Relaxed structures from a DFT study of Ca on Ge's site in GeSi (F-43m)

They can include metastable forms and reference structures, such as a clean host or a free molecule. Learned potentials proposed many of the starting structures, and made any amorphous part.

A periodic cell (CaGe26Si27, charge +2), relaxed in r2SCAN with forces of up to 0.15 eV/Å left:
54
Lattice="-8.3202 0 8.3202 0 8.3202 8.3202 -8.3202 8.3202 0" pbc="T T T"
Ge -5.559 2.866 2.761
Ge -2.88 0.16 2.862
Ge -8.331 5.525 2.866
Si -6.947 7.011 4.148
Si -4.169 4.244 4.155
Si -9.701 9.777 4.206
Ge -5.474 0.176 5.459
Ge -2.772 2.878 5.55
Ge -5.547 5.625 5.527
Ge -8.287 2.756 5.614
Ge -11.07 5.532 5.575
Ge -8.344 8.346 5.552
Si -6.925 4.24 6.902
Si -9.709 6.961 6.936
Si -4.168 7.018 6.926
Si -6.946 9.736 6.92
Si -12.433 9.783 6.95
Si -9.672 12.545 6.963
Ge -5.63 2.764 8.265
Ge -13.771 5.52 8.309
Ge -2.877 5.546 8.318
Ge -8.332 5.567 8.311
Ge -11.09 8.346 8.304
Ge -5.577 8.35 8.319
Ge -8.331 11.103 8.312
Ca -8.335 15.443 8.287
Ge -11.025 2.747 8.359
Si -15.478 9.687 9.485
Si -9.74 4.237 9.718
Si -12.495 7.01 9.696
Si -6.956 6.962 9.686
Si -9.722 9.738 9.699
Si -4.222 9.771 9.679
Si -12.553 12.415 9.721
Si -6.975 12.528 9.664
Si -10.218 14.931 10.222
Ge -8.38 2.757 11.011
Ge -5.595 5.54 11.049
Ge -13.974 8.409 10.988
Ge -11.114 5.622 11.096
Ge -8.322 8.35 11.065
Ge -11.118 11.082 11.098
Si -6.966 9.777 12.418
Si -15.244 12.407 12.402
Si -9.715 7.016 12.472
Si -12.492 9.676 12.469
Si -9.732 12.407 12.54
Si -12.5 15.169 12.485
Ge -8.316 5.544 13.754
Ge -13.866 11.078 13.844
Ge -11.006 8.411 13.955
Si -14.725 14.917 14.726
Si -12.416 12.396 15.229
Si -9.481 9.675 15.474

A periodic cell (CaGe26Si27, charge +2, atomic moments summing to 0.9 μB), relaxed in r2SCAN:
54
Lattice="-8.3202 0 8.3202 0 8.3202 8.3202 -8.3202 8.3202 0" pbc="T T T"
Ge -5.654 5.601 0.078
Ge -5.656 8.255 2.705
Ge -5.395 2.753 2.76
Ge -11.017 8.32 2.807
Ge -8.248 5.3 3.023
Si -4.058 4.154 4.175
Si -6.913 6.882 4.231
Si -9.629 9.71 4.179
Ge -7.963 2.687 5.634
Ge -11.131 5.562 5.627
Ge -5.415 5.56 5.565
Ge -13.79 8.298 5.596
Ge -8.289 8.299 5.578
Ge -11.014 11.085 5.566
Si -12.407 9.707 6.942
Si -6.911 9.715 6.935
Si -9.632 12.477 6.944
Si -6.796 4.228 6.998
Si -9.686 6.933 6.958
Si -4.07 6.994 6.959
Ca -0.996 8.532 8.041
Ge -11.122 2.938 8.252
Ge -8.273 5.565 8.324
Ge -11.08 8.295 8.348
Ge -5.509 8.338 8.308
Ge -13.821 11.039 8.336
Ge -8.292 11.071 8.345
Ge -11.038 13.838 8.33
Si -15.3 9.632 9.606
Si -4.046 9.681 9.641
Si -9.66 4.183 9.696
Si -12.483 6.917 9.726
Si -6.886 6.954 9.7
Si -9.685 9.686 9.71
Si -12.48 12.475 9.722
Si -6.906 12.399 9.773
Si -9.779 14.867 10.091
Ge -16.611 11.066 11.044
Ge -11.055 5.556 11.085
Ge -8.269 8.33 11.088
Ge -11.139 11.025 11.062
Ge -13.852 13.874 11.091
Si -6.771 9.64 12.429
Si -12.625 9.677 12.378
Si -9.662 6.948 12.458
Si -15.262 12.493 12.454
Si -12.453 15.227 12.484
Si -9.869 12.216 12.739
Ge -11.135 8.37 13.705
Ge -13.892 11.108 13.845
Ge -16.605 13.911 13.887
Si -10.2 10.486 14.452
Si -12.627 12.568 15.282
Si -15.261 15.325 15.302

A periodic cell (CaGe26Si27, charge +1, atomic moments summing to 0.4 μB), relaxed in r2SCAN with forces of up to 0.15 eV/Å left:
54
Lattice="-8.3202 0 8.3202 0 8.3202 8.3202 -8.3202 8.3202 0" pbc="T T T"
Ge -5.565 2.876 2.756
Ge -2.88 0.173 2.86
Ge -8.337 5.532 2.871
Si -6.94 7.013 4.146
Si -4.17 4.249 4.153
Si -9.701 9.785 4.203
Ge -5.479 0.193 5.463
Ge -5.555 5.619 5.536
Ge -8.315 2.743 5.624
Ge -2.768 2.888 5.554
Ge -11.073 5.53 5.574
Ge -8.342 8.349 5.552
Si -6.927 4.215 6.911
Si -9.71 6.958 6.936
Si -4.165 7.017 6.919
Si -6.944 9.744 6.92
Si -12.436 9.794 6.952
Si -9.676 12.567 6.963
Ge -11.016 2.731 8.332
Ge -5.64 2.741 8.297
Ge -13.764 5.526 8.305
Ge -2.888 5.544 8.325
Ge -8.332 5.56 8.312
Ge -11.09 8.35 8.305
Ge -5.576 8.351 8.318
Ge -8.332 11.117 8.31
Ca -8.321 15.46 8.291
Si -15.487 9.609 9.475
Si -9.733 4.211 9.715
Si -12.496 7.012 9.704
Si -6.953 6.958 9.689
Si -9.72 9.745 9.7
Si -4.22 9.781 9.677
Si -12.558 12.409 9.708
Si -6.976 12.551 9.664
Si -10.216 14.958 10.211
Ge -8.352 2.732 11
Ge -13.959 8.427 11.003
Ge -5.591 5.535 11.054
Ge -11.105 5.616 11.088
Ge -8.322 8.351 11.067
Ge -11.118 11.091 11.102
Si -6.97 9.789 12.423
Si -15.258 12.399 12.396
Si -9.721 7.016 12.475
Si -12.488 9.677 12.472
Si -9.72 12.41 12.541
Si -12.504 15.184 12.489
Ge -8.311 5.538 13.743
Ge -13.861 11.088 13.841
Ge -11.018 8.429 13.943
Si -14.724 14.93 14.717
Si -12.416 12.397 15.243
Si -9.482 9.611 15.474

A periodic cell (CaGe26Si27, charge +2), relaxed in r2SCAN with forces of up to 0.16 eV/Å left:
54
Lattice="-8.3202 0 8.3202 0 8.3202 8.3202 -8.3202 8.3202 0" pbc="T T T"
Ge -0.149 2.765 2.72
Ge -2.841 5.546 2.757
Si -4.231 4.154 4.119
Si -6.976 6.982 4.143
Si -9.775 9.655 4.136
Ge -2.858 2.74 5.481
Ge -0.126 5.436 5.464
Ge -5.588 5.562 5.497
Ge -8.355 8.344 5.54
Ge -5.538 11.082 5.569
Ge -2.65 8.278 5.706
Si -7.014 4.204 6.868
Si -4.214 6.915 6.926
Si -9.737 6.952 6.917
Si -12.521 9.639 6.875
Si -6.965 9.712 6.926
Si -9.791 12.397 6.906
Ge -5.627 2.752 8.153
Ge -2.896 5.442 8.265
Ge -8.364 5.562 8.299
Ge -11.116 8.336 8.301
Ge -5.594 8.309 8.299
Ge -2.761 11.027 8.3
Ge -8.365 11.085 8.301
Ge -5.565 13.847 8.32
Ca -15.84 8.242 8.975
Si -9.782 4.194 9.652
Si -6.986 6.94 9.678
Si -12.508 6.973 9.683
Si -9.739 9.708 9.701
Si -4.226 9.712 9.672
Si -6.99 12.476 9.682
Si -9.964 15.067 9.732
Si -12.611 12.352 9.765
Si -14.617 10.443 10.341
Ge -5.623 5.545 11.059
Ge -8.369 8.301 11.072
Ge -2.863 8.319 11.054
Ge -11.086 11.083 11.13
Ge -5.609 11.093 11.062
Ge -8.352 13.886 11.074
Ge -13.734 8.375 11.24
Si -7.004 9.711 12.437
Si -15.249 12.387 12.417
Si -12.515 15.188 12.45
Si -9.754 6.924 12.455
Si -9.718 12.482 12.504
Si -12.329 9.686 12.655
Ge -5.612 8.31 13.785
Ge -8.373 11.04 13.894
Ge -11.111 13.879 13.865
Si -15.175 14.964 14.952
Si -12.453 12.459 15.253
Si -9.521 9.559 15.459

A periodic cell (CaGe26Si27, charge +1, atomic moments summing to 0.4 μB), relaxed in r2SCAN with forces of up to 0.17 eV/Å left:
54
Lattice="-8.3202 0 8.3202 0 8.3202 8.3202 -8.3202 8.3202 0" pbc="T T T"
Ge -2.726 0.355 2.699
Ge -5.58 2.9 2.75
Ge -8.382 5.507 2.924
Si -4.16 4.259 4.142
Si -6.945 6.998 4.148
Si -9.646 9.854 4.213
Ge -5.29 0.037 5.279
Ge -5.561 5.599 5.542
Ge -8.335 8.352 5.546
Ge -8.258 2.639 5.641
Ge -2.762 2.907 5.561
Ge -11.033 5.47 5.578
Si -6.92 4.17 6.903
Si -9.697 6.944 6.924
Si -4.165 6.998 6.927
Si -12.425 9.726 6.871
Si -6.947 9.753 6.925
Si -9.681 12.587 6.986
Ge -5.65 2.64 8.236
Ge -11.026 2.796 8.288
Ge -8.313 5.543 8.299
Ge -13.834 5.593 8.287
Ge -11.083 8.334 8.293
Ge -5.57 8.35 8.312
Ge -8.339 11.12 8.322
Ge -2.943 5.505 8.368
Ca -8.532 15.45 8.493
Si -15.499 9.607 9.499
Si -4.239 9.852 9.624
Si -9.73 4.226 9.71
Si -6.938 6.943 9.683
Si -12.504 7.011 9.698
Si -9.714 9.72 9.701
Si -12.598 12.301 9.669
Si -7 12.581 9.669
Si -10.459 14.812 10.45
Ge -8.307 2.797 11.003
Ge -5.588 5.473 11.016
Ge -13.966 8.408 11.009
Ge -11.099 5.639 11.081
Ge -8.307 8.334 11.071
Ge -11.12 11.05 11.11
Si -12.238 15.046 12.225
Si -6.888 9.722 12.42
Si -9.718 7.014 12.489
Si -12.503 9.662 12.486
Si -15.263 12.459 12.455
Si -9.677 12.306 12.584
Ge -8.299 5.602 13.818
Ge -13.867 11.095 13.845
Ge -11.027 8.411 13.953
Si -14.891 15.213 14.887
Si -12.476 12.455 15.245
Si -9.517 9.607 15.493

A periodic cell (CaGe26Si27, charge +1, atomic moments summing to 0.5 μB), relaxed in r2SCAN:
54
Lattice="-8.3202 0 8.3202 0 8.3202 8.3202 -8.3202 8.3202 0" pbc="T T T"
Ge -5.356 5.359 0.026
Ge -2.719 2.718 0.253
Ge -8.26 5.595 2.677
Ge -2.766 5.573 2.837
Ge -11.06 8.316 2.833
Ge -8.294 11.056 2.771
Ge -5.552 2.77 2.865
Si -6.926 6.952 4.128
Si -4.149 4.176 4.214
Si -9.699 9.738 4.196
Ge -2.934 8.376 5.444
Ge -8.341 2.904 5.496
Ge -11.027 5.569 5.505
Ge -5.561 5.577 5.547
Ge -8.309 8.32 5.538
Ge -5.59 11.064 5.488
Ge -13.847 8.318 5.595
Ge -11.088 11.103 5.594
Ge -8.309 13.865 5.561
Si -6.935 4.197 6.948
Si -9.694 6.956 6.934
Si -4.184 6.971 6.938
Si -6.948 9.719 6.93
Si -12.481 9.725 6.979
Si -9.702 12.502 6.962
Ge -5.608 2.754 8.335
Ge -8.326 5.571 8.335
Ge -2.764 5.599 8.32
Ge -11.084 8.318 8.332
Ge -5.557 8.354 8.335
Ge -8.314 11.101 8.33
Si -15.432 9.62 9.57
Si -12.456 6.914 9.703
Si -6.941 6.965 9.716
Si -9.721 9.734 9.71
Si -6.882 12.439 9.707
Si -12.516 12.503 9.674
Si -9.694 15.303 9.724
Si -9.661 4.213 9.795
Si -4.194 9.665 9.818
Ge -13.976 8.308 10.941
Ge -5.553 5.569 11.084
Ge -8.33 8.353 11.097
Ge -11.127 11.126 11.064
Si -12.612 9.697 12.317
Si -9.678 12.553 12.36
Si -9.694 6.992 12.515
Si -6.965 9.692 12.541
Si -15.262 12.498 12.452
Si -12.482 15.241 12.495
Si -10.505 10.516 14.63
Si -12.235 12.234 15.092
Si -14.943 14.946 15.224
Ca -8.721 8.503 15.645

A periodic cell (CaGe63Si64, charge +1, atomic moments summing to 0.5 μB), relaxed in r2SCAN:
128
Lattice="-11.0936 0 11.0936 0 11.0936 11.0936 -11.0936 11.0936 0" pbc="T T T"
Ge -5.506 5.496 0.009
Ge -5.564 2.788 2.783
Ge -2.774 5.55 2.774
Ge -8.321 5.574 2.772
Ge -2.865 0.131 2.864
Ge -11.098 8.271 2.859
Si -4.16 4.169 4.161
Si -6.931 6.949 4.163
Si -9.699 9.733 4.162
Si -12.456 12.52 4.196
Ge -8.313 2.788 5.532
Ge -0.009 5.498 5.508
Ge -5.546 5.55 5.549
Ge -8.327 8.322 5.546
Ge -5.546 11.091 5.547
Ge -8.322 13.844 5.529
Ge -2.781 2.79 5.567
Ge -11.084 5.501 5.585
Ge -13.86 8.303 5.561
Ge -11.1 11.086 5.557
Si -6.934 4.17 6.936
Si -9.709 6.934 6.936
Si -4.161 6.95 6.933
Si -12.479 9.7 6.943
Si -6.933 9.709 6.932
Si -15.253 12.476 6.937
Si -9.706 12.477 6.933
Si -12.48 15.263 6.949
Ge -8.24 0.139 8.239
Ge -5.528 2.791 8.315
Ge -8.321 5.552 8.321
Ge -2.77 5.577 8.324
Ge -16.629 8.303 8.328
Ge -11.093 8.312 8.328
Ge -5.545 8.325 8.327
Ge -13.867 11.088 8.322
Ge -8.319 11.09 8.321
Ge -5.527 13.845 8.323
Ge -11.098 13.855 8.319
Ge -8.314 16.599 8.315
Ge -11.111 2.738 8.373
Si -9.704 4.16 9.698
Si -12.478 6.924 9.711
Si -6.935 6.935 9.709
Si -15.246 9.699 9.708
Si -9.705 9.707 9.707
Si -4.159 9.735 9.698
Si -17.991 12.522 9.735
Si -12.48 12.474 9.709
Si -6.932 12.478 9.706
Si -9.705 15.229 9.706
Si -15.238 15.264 9.709
Si -12.452 18.034 9.736
Ge -13.81 2.73 11.082
Ge -8.373 2.741 11.099
Ge -11.094 5.533 11.094
Ge -5.583 5.503 11.085
Ge -19.325 8.265 11.093
Ge -13.862 8.312 11.095
Ge -8.326 8.312 11.095
Ge -2.854 8.277 11.1
Ge -16.63 11.086 11.088
Ge -11.094 11.085 11.095
Ge -5.556 11.086 11.1
Ge -13.869 13.856 11.09
Ge -8.318 13.855 11.101
Ge -11.093 16.609 11.094
Ca -11.074 21.123 11.077
Si -20.938 12.407 12.344
Si -12.49 4.159 12.484
Si -15.253 6.932 12.48
Si -9.711 6.924 12.477
Si -18.026 9.733 12.489
Si -12.482 9.705 12.482
Si -6.942 9.701 12.48
Si -15.256 12.478 12.482
Si -9.707 12.473 12.481
Si -4.194 12.52 12.454
Si -18.059 15.214 12.477
Si -12.481 15.23 12.483
Si -6.946 15.262 12.48
Si -15.3 17.953 12.5
Si -9.733 18.029 12.457
Si -12.953 20.474 12.96
Ge -11.09 2.738 13.814
Ge -19.474 11.135 13.807
Ge -8.329 5.528 13.858
Ge -16.641 8.322 13.861
Ge -11.094 8.311 13.862
Ge -5.559 8.305 13.861
Ge -13.867 11.09 13.867
Ge -8.32 11.087 13.869
Ge -16.659 13.846 13.865
Ge -11.087 13.856 13.87
Ge -13.872 16.599 13.875
Si -9.709 9.699 15.246
Si -18.041 12.449 15.239
Si -20.805 15.211 15.22
Si -9.707 15.262 15.241
Si -12.479 6.933 15.253
Si -15.255 9.709 15.254
Si -12.482 12.478 15.255
Si -6.936 12.475 15.255
Si -15.264 15.218 15.264
Si -18.03 18.005 15.251
Si -12.496 17.951 15.304
Si -15.273 20.77 15.274
Ge -13.86 8.324 16.642
Ge -8.328 8.302 16.628
Ge -11.088 11.087 16.63
Ge -16.642 16.62 16.642
Ge -16.642 22.181 16.644
Ge -13.866 13.846 16.659
Si -12.489 9.736 18.027
Si -15.238 12.448 18.042
Si -9.739 12.524 17.994
Si -18.018 15.216 18.02
Si -20.784 17.949 17.977
Si -15.251 18.005 18.031
Si -18.018 20.771 18.017
Si -12.476 15.215 18.058
Ge -11.089 8.272 19.327
Ge -13.859 16.62 19.423
Ge -13.804 11.139 19.478
Si -20.29 20.438 20.296
Si -15.217 15.209 20.807
Si -17.974 17.947 20.785
Si -12.324 12.392 20.952

A periodic cell (CaGe63Si64, charge +2), relaxed in r2SCAN:
128
Lattice="-11.0936 0 11.0936 0 11.0936 11.0936 -11.0936 11.0936 0" pbc="T T T"
Ge -5.502 5.501 0.016
Ge -5.553 2.788 2.782
Ge -8.31 5.563 2.776
Ge -2.776 5.556 2.78
Ge -2.872 0.108 2.874
Ge -11.087 8.264 2.855
Si -4.155 4.17 4.163
Si -6.925 6.946 4.163
Si -9.699 9.726 4.171
Si -12.457 12.509 4.201
Ge -8.306 2.79 5.533
Ge -5.54 5.55 5.549
Ge -0.011 5.507 5.508
Ge -8.316 8.319 5.548
Ge -5.542 11.086 5.548
Ge -8.319 13.838 5.529
Ge -5.543 0.012 5.551
Ge -2.775 2.792 5.564
Ge -11.072 5.503 5.585
Ge -13.858 8.301 5.568
Ge -11.096 11.085 5.562
Si -6.925 4.17 6.934
Si -9.703 6.939 6.936
Si -4.157 6.949 6.933
Si -12.474 9.698 6.946
Si -6.932 9.712 6.934
Si -15.243 12.482 6.94
Si -9.701 12.476 6.937
Si -12.473 15.263 6.948
Ge -8.219 0.115 8.222
Ge -5.523 2.793 8.315
Ge -13.847 5.526 8.336
Ge -8.308 5.557 8.312
Ge -2.766 5.571 8.321
Ge -16.613 8.302 8.325
Ge -11.087 8.313 8.327
Ge -5.542 8.325 8.322
Ge -13.861 11.088 8.32
Ge -8.32 11.086 8.324
Ge -5.522 13.841 8.325
Ge -11.095 13.855 8.319
Ge -8.306 16.593 8.311
Ge -11.085 2.746 8.363
Si -9.697 4.178 9.692
Si -12.472 6.931 9.712
Si -6.932 6.942 9.706
Si -15.236 9.699 9.708
Si -9.704 9.705 9.71
Si -4.162 9.731 9.703
Si -17.98 12.511 9.728
Si -12.475 12.473 9.708
Si -6.93 12.475 9.704
Si -9.696 15.226 9.704
Si -15.233 15.265 9.711
Si -12.445 18.019 9.736
Ge -13.816 2.74 11.097
Ge -8.357 2.754 11.075
Ge -11.091 5.54 11.094
Ge -5.577 5.513 11.077
Ge -19.326 8.263 11.096
Ge -13.857 8.313 11.096
Ge -8.322 8.313 11.093
Ge -2.843 8.275 11.094
Ge -16.62 11.085 11.087
Ge -11.089 11.087 11.094
Ge -5.557 11.085 11.101
Ge -13.865 13.854 11.089
Ge -8.311 13.852 11.1
Ge -11.086 16.596 11.096
Ca -11.082 21.128 11.082
Si -20.911 12.46 12.367
Si -12.491 4.176 12.486
Si -15.248 6.938 12.481
Si -9.71 6.931 12.475
Si -18.013 9.728 12.484
Si -12.474 9.705 12.478
Si -6.942 9.699 12.479
Si -15.246 12.476 12.483
Si -9.701 12.47 12.479
Si -4.192 12.509 12.457
Si -18.047 15.223 12.48
Si -12.478 15.225 12.486
Si -6.939 15.258 12.479
Si -15.299 17.955 12.516
Si -9.724 18.012 12.458
Si -12.953 20.453 12.97
Ge -11.107 2.752 13.826
Ge -8.334 5.527 13.85
Ge -19.477 11.118 13.799
Ge -16.635 8.322 13.866
Ge -11.092 8.315 13.861
Ge -5.566 8.305 13.864
Ge -13.86 11.086 13.864
Ge -8.314 11.088 13.868
Ge -16.656 13.841 13.861
Ge -11.08 13.851 13.87
Ge -13.869 16.593 13.876
Si -9.704 9.7 15.241
Si -18.04 12.447 15.236
Si -6.932 12.481 15.25
Si -20.793 15.216 15.229
Si -9.703 15.259 15.241
Si -18.031 17.995 15.246
Si -12.476 6.94 15.252
Si -15.248 9.712 15.252
Si -12.479 12.476 15.25
Si -15.262 15.213 15.267
Si -12.503 17.947 15.31
Si -15.289 20.755 15.296
Ge -13.861 8.324 16.641
Ge -8.319 8.305 16.616
Ge -11.082 11.086 16.625
Ge -16.636 16.623 16.64
Ge -13.858 13.841 16.659
Si -12.48 9.733 18.019
Si -15.231 12.447 18.044
Si -9.726 12.513 17.988
Si -18.007 15.213 18.014
Si -20.763 17.952 17.973
Si -15.239 17.996 18.036
Si -17.986 20.755 17.992
Si -12.474 15.219 18.053
Ge -11.088 8.273 19.334
Ge -13.793 11.124 19.483
Si -20.293 20.439 20.307
Si -15.219 15.215 20.802
Si -17.964 17.947 20.771
Si -12.333 12.434 20.937

A periodic cell (CaGe63Si64, charge +1, atomic moments summing to 0.5 μB), relaxed in r2SCAN:
128
Lattice="-11.0936 0 11.0936 0 11.0936 11.0936 -11.0936 11.0936 0" pbc="T T T"
Ge -5.507 5.5 0.009
Ge -5.562 2.787 2.786
Ge -8.316 5.569 2.778
Ge -2.868 0.111 2.872
Ge -11.088 8.271 2.853
Si -4.161 4.169 4.162
Si -6.928 6.949 4.165
Si -9.698 9.725 4.172
Si -12.461 12.513 4.191
Ge -8.313 2.79 5.534
Ge -0.006 5.5 5.508
Ge -5.546 5.553 5.548
Ge -5.547 11.076 5.548
Ge -8.321 13.849 5.536
Ge -5.55 0.002 5.552
Ge -2.784 2.788 5.563
Ge -11.086 5.508 5.584
Ge -13.868 8.311 5.556
Ge -8.325 8.318 5.554
Ge -11.103 11.089 5.559
Si -6.933 4.169 6.933
Si -9.709 6.927 6.94
Si -4.164 6.95 6.931
Si -12.482 9.697 6.943
Si -6.938 9.703 6.939
Si -15.254 12.476 6.937
Si -9.706 12.475 6.936
Si -12.481 15.259 6.943
Ge -8.229 0.121 8.232
Ge -5.533 2.791 8.314
Ge -8.322 5.546 8.323
Ge -2.777 5.568 8.317
Ge -16.636 8.309 8.325
Ge -11.095 8.313 8.326
Ge -5.554 8.319 8.327
Ge -13.869 11.09 8.32
Ge -8.323 11.09 8.324
Ge -5.535 13.848 8.323
Ge -11.099 13.86 8.318
Ge -8.313 16.614 8.314
Ge -11.106 2.748 8.359
Si -9.703 4.154 9.706
Si -12.479 6.922 9.71
Si -6.938 6.926 9.711
Si -15.246 9.696 9.706
Si -9.707 9.7 9.708
Si -4.17 9.724 9.7
Si -17.999 12.516 9.731
Si -12.479 12.47 9.708
Si -6.934 12.474 9.708
Si -9.701 15.233 9.702
Si -15.244 15.261 9.708
Si -12.464 18.018 9.727
Ge -11.094 5.535 11.095
Ge -5.582 5.509 11.089
Ge -19.326 8.261 11.102
Ge -13.863 8.312 11.093
Ge -8.325 8.312 11.095
Ge -2.851 8.269 11.089
Ge -16.628 11.089 11.086
Ge -11.094 11.085 11.095
Ge -5.557 11.088 11.104
Ge -19.452 13.84 11.111
Ge -13.869 13.859 11.088
Ge -8.317 13.86 11.101
Ge -11.093 16.609 11.094
Ca -11.059 21.185 11.062
Si -20.902 12.417 12.379
Si -12.482 4.152 12.484
Si -15.248 6.925 12.478
Si -9.709 6.922 12.479
Si -18.018 9.726 12.49
Si -12.481 9.699 12.482
Si -6.942 9.697 12.483
Si -15.252 12.475 12.481
Si -9.707 12.47 12.481
Si -4.189 12.511 12.464
Si -18.05 15.224 12.485
Si -12.484 15.231 12.486
Si -6.941 15.258 12.483
Si -15.301 17.963 12.5
Si -9.726 18.02 12.464
Si -12.952 20.46 12.951
Ge -19.456 11.117 13.827
Ge -22.173 13.835 13.828
Ge -13.864 5.545 13.866
Ge -16.633 8.318 13.861
Ge -11.093 8.312 13.864
Ge -13.864 11.09 13.865
Ge -8.319 11.09 13.87
Ge -16.652 13.849 13.866
Ge -11.087 13.859 13.87
Ge -19.419 16.627 13.865
Ge -13.874 16.609 13.874
Ge -16.649 19.405 13.869
Si -15.249 9.703 15.25
Si -9.705 9.696 15.248
Si -18.033 12.46 15.248
Si -20.8 15.217 15.228
Si -9.706 15.261 15.245
Si -12.477 6.925 15.251
Si -12.48 12.474 15.254
Si -6.936 12.475 15.256
Si -15.261 15.224 15.263
Si -18.03 18.009 15.256
Si -12.499 17.962 15.302
Si -15.284 20.783 15.286
Ge -13.861 8.319 16.635
Ge -11.085 11.088 16.631
Ge -16.64 16.625 16.642
Ge -19.416 19.404 16.637
Ge -13.865 13.848 16.653
Si -12.489 9.725 18.02
Si -15.247 12.46 18.034
Si -9.729 12.515 18
Si -18.02 15.226 18.022
Si -20.79 17.955 17.975
Si -15.254 18.009 18.032
Si -18.007 20.785 18.009
Si -12.485 15.224 18.052
Ge -11.102 8.259 19.327
Ge -13.864 16.626 19.42
Ge -13.827 11.116 19.456
Si -20.277 20.401 20.276
Si -15.228 15.218 20.801
Si -17.975 17.955 20.791
Si -12.383 12.421 20.899
Ge -13.828 13.836 22.177

A periodic cell (CaGe63Si64, charge +2), relaxed in r2SCAN:
128
Lattice="-11.0936 0 11.0936 0 11.0936 11.0936 -11.0936 11.0936 0" pbc="T T T"
Ge -5.504 5.505 0.014
Ge -5.555 2.788 2.784
Ge -8.31 5.565 2.777
Ge -2.771 5.551 2.778
Ge -2.861 0.109 2.87
Ge -11.084 8.268 2.85
Si -4.157 4.17 4.163
Si -6.926 6.95 4.163
Si -9.701 9.723 4.174
Si -12.458 12.51 4.197
Ge -5.544 0.007 5.55
Ge -8.306 2.791 5.534
Ge -0.006 5.508 5.512
Ge -5.542 5.555 5.547
Ge -5.543 11.073 5.548
Ge -8.32 13.841 5.534
Ge -2.778 2.792 5.562
Ge -11.075 5.51 5.58
Ge -13.861 8.306 5.562
Ge -8.319 8.319 5.551
Ge -11.099 11.087 5.562
Si -6.926 4.17 6.932
Si -9.704 6.932 6.938
Si -4.157 6.951 6.931
Si -12.477 9.697 6.946
Si -6.935 9.706 6.939
Si -15.247 12.479 6.937
Si -9.702 12.472 6.939
Si -12.474 15.259 6.945
Ge -8.224 0.114 8.232
Ge -5.527 2.792 8.312
Ge -13.853 5.527 8.331
Ge -8.31 5.552 8.317
Ge -2.772 5.567 8.316
Ge -16.623 8.305 8.324
Ge -11.089 8.312 8.326
Ge -5.546 8.321 8.323
Ge -13.864 11.091 8.318
Ge -8.32 11.087 8.326
Ge -5.528 13.841 8.326
Ge -11.096 13.856 8.318
Ge -8.307 16.6 8.314
Ge -11.087 2.752 8.353
Si -9.694 4.169 9.7
Si -12.473 6.926 9.71
Si -6.931 6.933 9.709
Si -15.237 9.697 9.705
Si -9.704 9.7 9.709
Si -4.167 9.722 9.707
Si -17.986 12.511 9.729
Si -12.476 12.469 9.708
Si -6.933 12.471 9.708
Si -9.697 15.225 9.703
Si -15.238 15.261 9.71
Si -12.454 18.014 9.73
Ge -13.826 2.748 11.097
Ge -8.348 2.752 11.094
Ge -11.088 5.537 11.093
Ge -5.576 5.512 11.083
Ge -19.326 8.261 11.1
Ge -13.857 8.311 11.094
Ge -8.319 8.313 11.093
Ge -2.844 8.267 11.091
Ge -16.618 11.087 11.085
Ge -11.088 11.086 11.093
Ge -5.555 11.087 11.104
Ge -13.864 13.857 11.087
Ge -8.312 13.855 11.101
Ge -11.088 16.601 11.094
Ca -11.069 21.165 11.076
Si -20.895 12.457 12.383
Si -12.481 4.168 12.488
Si -15.245 6.931 12.48
Si -9.705 6.927 12.477
Si -18.009 9.724 12.483
Si -12.473 9.699 12.478
Si -6.939 9.697 12.482
Si -15.244 12.472 12.481
Si -9.701 12.468 12.48
Si -4.189 12.507 12.465
Si -18.041 15.228 12.485
Si -12.479 15.225 12.486
Si -6.938 15.257 12.481
Si -15.295 17.959 12.507
Si -9.724 18.013 12.461
Si -12.952 20.454 12.959
Ge -11.09 2.75 13.834
Ge -19.465 11.1 13.811
Ge -16.63 8.319 13.864
Ge -11.089 8.311 13.863
Ge -13.855 11.087 13.861
Ge -8.312 11.09 13.87
Ge -16.648 13.843 13.861
Ge -11.08 13.854 13.869
Ge -19.419 16.623 13.858
Ge -13.868 16.599 13.874
Ge -16.648 19.402 13.867
Si -15.244 9.709 15.248
Si -9.7 9.697 15.243
Si -18.035 12.461 15.24
Si -12.475 12.472 15.25
Si -20.793 15.226 15.236
Si -9.703 15.258 15.243
Si -12.475 6.933 15.252
Si -6.931 12.479 15.254
Si -15.257 15.218 15.264
Si -18.026 18.004 15.252
Si -12.501 17.958 15.301
Si -15.28 20.773 15.288
Ge -13.859 8.321 16.635
Ge -11.079 11.087 16.625
Ge -16.634 16.618 16.64
Ge -19.411 19.401 16.629
Ge -13.854 13.842 16.654
Si -12.478 9.724 18.015
Si -15.234 12.461 18.041
Si -9.721 12.509 17.993
Si -18.012 15.219 18.019
Si -12.478 15.228 18.046
Si -20.772 17.956 17.979
Si -15.246 18.002 18.032
Si -17.995 20.772 18.002
Ge -11.094 8.262 19.332
Ge -13.806 11.101 19.471
Si -20.285 20.416 20.292
Si -15.228 15.223 20.8
Si -17.971 17.953 20.779
Si -12.377 12.457 20.901
